Compound  Symmetry  System  experiment  Method  Remark  Result
Li2Ga2S3Se  C2  -  -  HSE06  -  calculated direct gap E_g,dir 3.911 eV
Zn2SSe  I-42d  -  -  r²SCAN+rVV10  -  calculated direct gap E_g,dir 2.250 eV
NaRhS2  P-3m1  -  -  HSE06  -  calculated direct gap E_g,dir 2.314 eV
Sn2Pb2S2TeSe  Pm  +2.4% strain along [100], no Poisson relaxation  -  DD-RSH-CAM  -  calculated direct gap E_g,dir 1.330 eV
MgZnO2  P4/mmm  at 5 gigapascals  MgZnO2 (alloy, P63mc): band gap 4.5 eV (film)  DD-r²SCANH  -  calculated direct gap E_g,dir 6.088 eV
CsRbH2Se2  Pm  -  -  DD-PBE0  -  calculated direct gap E_g,dir 5.025 eV
Mg2SSe  R-3m  (0001) in-plane biaxial strain of -1%  -  HSE06  -  calculated direct gap E_g,dir 3.730 eV; strain energy 2.073 meV per atom; direction-averaged in-plane stress σ_ip (positive for tension) -1.679 GPa
GeS2-II  -  -  -  HSE06+D3(BJ)  -  calculated direct gap E_g,dir 3.931 eV
Ba4SiGeS4Se4  Pm  +1.5% strain along [010], no Poisson relaxation  -  PBEsol  -  calculated direct gap E_g,dir 2.047 eV
KCuH2  I-42d  -  -  HSE06  -  calculated direct gap E_g,dir 3.920 eV
HgIn4Sb4S  R3m  under uniaxial strain of +2% in the [1-100] direction  -  HSE12  -  calculated direct gap E_g,dir 0.372 eV; strain energy 1.801 meV per atom; σ_uniaxial (tensile > 0) 0.887 GPa
ZrGeO4  Cmmm  (001) in-plane biaxial strain of +1.5%  -  HSE06  -  calculated direct gap E_g,dir 3.077 eV; strain energy 5.636 meV per atom; direction-averaged in-plane stress σ_ip (positive for tension) 5.534 GPa
Al3As2Bi  Imm2  -  -  DD-RSH-CAM  -  calculated direct gap E_g,dir 1.223 eV
In5Al3P8  Cm  -  -  vdW-DF-cx  -  calculated direct gap E_g,dir 1.446 eV
BaSrSi4  F-43m  in the BaSrAl4 lattice  -  WC  -  calculated direct gap E_g,dir 0.779 eV
Hg3Zn5S5Se3  P3m1  (0001) in-plane biaxial strain of +1.2%  -  MS-PBEl  doubtful: the gap is so narrow that the bands may be crossed or inverted  calculated direct gap E_g,dir 0.126 eV
ScInGaN3  P3m1  at 3 gigapascals  -  PBEsol  -  calculated direct gap E_g,dir 1.849 eV
Th3S3H3IBr2  Cm  -  -  rVV10  -  calculated direct gap E_g,dir 3.093 eV
Cd4ZnSTe4  R3m  -1.5% biaxial strain in the (11-20) plane  -  r²SCAN0  -  calculated direct gap E_g,dir 2.072 eV; strain energy 3.546 meV per atom; direction-averaged in-plane stress σ_ip (positive for tension) -1.201 GPa
LaGaSe2  P2_1  -  -  HSE06  -  calculated direct gap E_g,dir 1.261 eV
BeTe  P4_2/mnm  -  BeTe (F-43m): smallest direct gap 4.1 eV (298 K)  LDA  -  calculated direct gap E_g,dir 2.144 eV
Sr3PtO4  I4/mmm  in the Ba3PtO4 lattice  -  WC  -  calculated direct gap E_g,dir 1.924 eV
GaAlB2As4  Amm2  -  -  HSE06  -  calculated direct gap E_g,dir 1.316 eV
GaAl5P3As3  P3m1  -  -  WC  -  calculated direct gap E_g,dir 1.414 eV
AgHg2GaS4  I-42m  -  -  HISS+SOC  -  calculated direct gap E_g,dir 1.717 eV; m_h* (harmonic average over directions) 0.493 mₑ; G_H 21.75 GPa; modulus of elasticity (Hill average) 58.98 GPa; elastic constant C11 87.26 GPa; elastic constant C12 59.56 GPa
ZnGeN2  R-3m  -  ZnGeN2 (orthorhombic, Pna21): band gap 3.3 eV  DD-RSH-CAM  -  calculated direct gap E_g,dir 2.872 eV
Cl  Cmce  at 8 gigapascals  -  HISS  -  calculated direct gap E_g,dir 4.982 eV
monoclinic Ga2S3  Cc  +1.2% biaxial strain in the (001) plane  unstrained Ga2S3 (monoclinic, Cc): band gap 3.05 eV (single crystal, 300 K, thermoreflectance)  DD-RSH-CAM  -  calculated direct gap E_g,dir 3.546 eV
BiInSb2S6  Cm  at 4 GPa  -  PBEsol+D3(BJ)  -  calculated direct gap E_g,dir 0.790 eV
CaAl2S4  I422  in the SrAl2S4 lattice  CaAl2S4 (Fddd): optical gap 4.83 eV (at 13 K, by optical absorption, on a single crystal)  DD-RSH-CAM  -  calculated direct gap E_g,dir 5.371 eV
BeCd3S2Se2  R3m  (10-10)-plane biaxial strain: +1%, cell clamped out of plane  -  BEEF-vdW  -  calculated direct gap E_g,dir 0.713 eV
ZnO  I4cm  (110) in-plane biaxial strain of -4.5%  unstrained ZnO (P63mc): band gap 3.44 eV (0 K, direct)  DD-r²SCANH  -  calculated direct gap E_g,dir 3.345 eV